Simulation summary

With PBEsol, we obtain for ordered Cd₀.₇₅Hg₀.₂₅Te in #156 a lowest zone-center optical phonon frequency (negative if imaginary) of 18.92 cm⁻¹.
Calculations on La₂FeAlO₆ in #123 with RPBE yield a DOS near EF (about ±0.2 eV) of 0.358 states/eV per atom, a spin polarisation near the Fermi level of -25.03 % and a highest spin magnetic moment among all atomic sites of 3.079 μB.
With WC, we obtain for an ultrathin sheet of SnSeTe a DOS near EF (about ±0.2 eV) of 0.656 states/eV per atom.
Calculations on ordered SrZr₀.₅Ti₀.₅O₃ in #123 with LDA (remark: doubtful) yield an effective mass of electrons of 0.65 m_e.
Calculations on SrSn₃ in #221 with MACE-MPA-0 (machine-learned potential) yield a longitudinal wave speed cL in a polycrystal of 3.091 km s⁻¹, an aggregate shear-wave velocity VS of 1.725 km s⁻¹ and a Debye temperature from elastic constants of 186.1 K.
Calculations on NiAgCu₄Al₂ in #160 (+1.6% axial strain in the [112̄0] direction) with PBEsol yield a mean transverse normal strain of -0.622 %.
With PBEsol, we obtain for GeSb₂S₄ in #119 (remark: doubtful: it includes the strain energy of another functional's geometry) an enthalpy of formation of -0.2 eV per atom.
With SevenNet-0 (machine-learned potential), we obtain for SbFeSe₃ in #146 an average volume per atom of 21 Å3/atom.
Calculations on CuMnP₂O₈ in #11 with PBE+U yield an enthalpy of formation of -2.2 eV per atom.
With PBE, we obtain for CdZnNbVO7 in P1 (-1% biaxial strain in the (001) plane) an effective mass of electrons of 1.89 m_e.
Calculations on magnetite (Fe3O4) in Fd-3m with PBEsol (remark: doubtful: the average over energy may be far from the value at the Fermi level itself, and can even change the other way) yield a spin polarisation near the Fermi level of -74.36 %.
Calculations on HgLi₃ in #139 with r²SCAN yield an average volume per atom of 17 Å3/atom. In experiments on HgLi3 (Fm-3m), the volume is 17.65 Å³/atom (diffraction).